Experimentally, Mo2N (phase not stated) has a band gap of 0 eV (a metal, no gap).
Q: What does PBEsol+DMFT at 600 K, paramagnetic give for tetragonal dimolybdenum nitride?
A: The correlation-induced mass enhancement calculated with DMFT is 1.14, the DMFT electronic specific heat coefficient per formula unit is 5.8 mJ/(mol K²), the instantaneous local moment from dynamical mean-field theory is 1.73 μB, the local magnetic moment at long times in dynamical mean-field theory is 0.10 μB and the DMFT gap in the paramagnetic phase is 0.0 eV.

Q: What does AFQMC on cohesion (against r2SCAN+rVV10) give for Rb3Te2S in P-62m?
A: The auxiliary-field quantum Monte Carlo correction to the cohesive energy is -0.09 eV atom⁻¹.

Q: What does r2SCAN+rVV10 give for Cs2SnBi2 in Ibam?
A: The magnetic moment per atom is 0.00 Bohr magnetons per atom.

Q: What does r2SCAN meta-GGA give for the (01-12) surface of Ag6CrF12 in R-3?
A: The vacuum work function is 6.51 eV.

Q: What does r2SCAN meta-GGA give for MgRuO4 in Cmcm?
A: The magnetic moment per atom is 0.00 Bohr magnetons per atom.

Task: estimate the r2SCAN meta-GGA result for a (111)-oriented surface of Cs3CoF5 in I4/mcm.
Answer: surface energy γ 0.27 J/m2

In the lab, CrTaO4 (alloy, P42/mnm) shows a band gap of 2.82 eV (UV-vis diffuse reflectance).
Task: estimate the HSE06 hybrid DFT result for CrTaO4 in I41md.
Answer: calculated energy band gap 4.03 eV

Task: estimate the PBEsol+DMFT at 600 K, paramagnetic result for hollandite-type KV4O8.
Answer: correlation-induced mass enhancement calculated with DMFT 3.70, DMFT electronic specific heat coefficient per formula unit 135.8 mJ/(mol K²), instantaneous local moment from dynamical mean-field theory 1.683 μB, local magnetic moment at long times in dynamical mean-field theory 1.10 μB and DMFT gap in the paramagnetic phase 0.0 eV

Task: estimate the HSE06 hybrid DFT result for Mg4ZnS5 in R3m.
Answer: formation enthalpy -1.44 eV atom⁻¹

Q: What does r2SCAN+rVV10 give for Na2TlBi in Pmmn?
A: The formation enthalpy is -0.37 eV atom⁻¹.

Task: estimate the r2SCAN meta-GGA result for Mn2Rh in I4/mmm.
Answer: formation enthalpy -0.40 eV atom⁻¹

Task: estimate the r2SCAN meta-GGA result for SrSn3S4 in Pm.
Answer: magnetic moment per atom 0.00 Bohr magnetons per atom

Q: What does r2SCAN meta-GGA give for the (10-11) surface of V2AlC MAX phase in P63/mmc?
A: The surface energy γ is 2.53 J/m2.

Q: What does r2SCAN+DMFT at 600 K with a fixed double counting, paramagnetic give for Fe2VSi in Fm-3m (double counting: fixed, bands: r2scan, kelvin: 600)?
A: The DMFT gap in the paramagnetic phase is 0.0 eV.

Q: What does a photovoltaic cell's simulation (drift-diffusion, with HSE06's gap and AMSET on r2SCAN's bands) give for In3AlN4 in Cm?
A: The monochromatic cell efficiency η at 405 nm is 28.0 %, the FF under 405 nm laser irradiation is 84 %, the I_sc per watt of incident laser power at 405 nm is 324 mA/W and the open-circuit photovoltage under laser excitation at 405 nm is 1.03 V.

Task: estimate the r2SCAN+rVV10 result for the (102) surface of AgInTeSe in I212121.
Answer: surface energy γ 0.43 J/m2

Task: estimate the r2SCAN meta-GGA result for a (012)-oriented surface of AlPSe2S2 in P222.
Answer: surface energy γ 0.21 J/m2

As measured, LiNiPO4 (Pnma) has a volume of 9.81 Å³/atom (diffraction).
Q: What does r2SCAN+U, at 300 K with vibrations give for olivine-type lithium nickel phosphate?
A: The atomic volume at 300 K with phonon contributions (r2SCAN+U) is 9.99 Å^3/atom.

Task: estimate the r2SCAN+rVV10 result for the (114) surface of Hg3CdS4 in I-42m.
Answer: surface energy γ 0.41 J/m2

Q: What does r2SCAN meta-GGA give for a (102)-oriented surface of MgGa2SiN4 in I-42m?
A: The surface energy γ is 2.19 J/m2.

Q: What does r2SCAN meta-GGA give for a (001)-oriented surface of Rh4InAs3 in Imm2?
A: The surface energy γ is 1.25 J/m2.

Q: What does G0W0 with spin-orbit coupling give for Ba2ZnSe3 in Pnma?
A: The calculated energy band gap is 3.10 eV.

Q: What does r2SCAN meta-GGA give for Mn2ZnN in Cmcm (ISPIN = 1)?
A: The atomic volume is 10.0 Å^3/atom.

Task: estimate the r2SCAN meta-GGA result for Ni4Pd in I4/mmm.
Answer: mass density 9.86 g/cm3, decomposition energy ΔE_d (compound minus competing phases) 50 meV per atom, atomisation energy per atom 4.50 eV atom⁻¹ and DOS at the Fermi level 1.30 per eV per atom